DFT results

* K2TaNbO6 (P4/mmm): r2SCAN V/N 13 Å^3/atom
* BrGe<sub>2</sub>IP<sub>2</sub>Sn<sub>2</sub>, two-dimensional crystal, +1.5% biaxial strain in its plane: PBEsol (remark: doubtful) direction-averaged hole mass m<sub>h</sub> (harmonic mean) 1.661 m0
* open-framework elemental silicon (Si24) (Cmcm, #63): PET-OMat-S (machine-learned potential) B<sub>0</sub> 75 GPa; vs experiment: bulk modulus = 91 GPa (powder, synchrotron X-ray diffraction in a diamond anvil cell)
* B2 ruthenium monoaluminide (Pm-3m, #221), at 3 GPa: r2SCAN a 2.969 angstrom, density 8.124 g/cm3, ⟨d<sub>NN</sub>⟩ 2.571 angstrom, minimum first-shell distance around Al 2.571 angstrom, maximum distance from Al to its first-shell neighbors 2.571 angstrom, relative change in volume ΔV/V<sub>0</sub> -1.300 %; vs experiment: RuAl (Pm-3m) at ambient pressure: a = 2.992 Å (diffraction); RuAl (CsCl type (B2), Pm-3m) at ambient pressure: density = 7.87 g/cm³ (theoretical density)
* Hf<sub>3</sub>N<sub>6</sub>Nb<sub>2</sub>Zr (P3m1, #156): LAK theoretical energy band gap 0.0 eV
* CuInO<sub>8</sub>W<sub>2</sub> (P2, #3): LDA (remark: doubtful) direction-averaged hole mass m<sub>h</sub> (harmonic mean) 2.502 m0
* wurtzite gallium monoarsenide (P6<sub>3</sub>mc, #186): PBE theoretical minimum direct band gap 0.166 eV; vs experiment: GaAs (F-43m): band gap = 1.42 eV (300 K, bulk)
* zinc-blende germanium carbide, +2% biaxial strain in the (001) plane, other dimensions held: PBE theoretical energy band gap 1.5 eV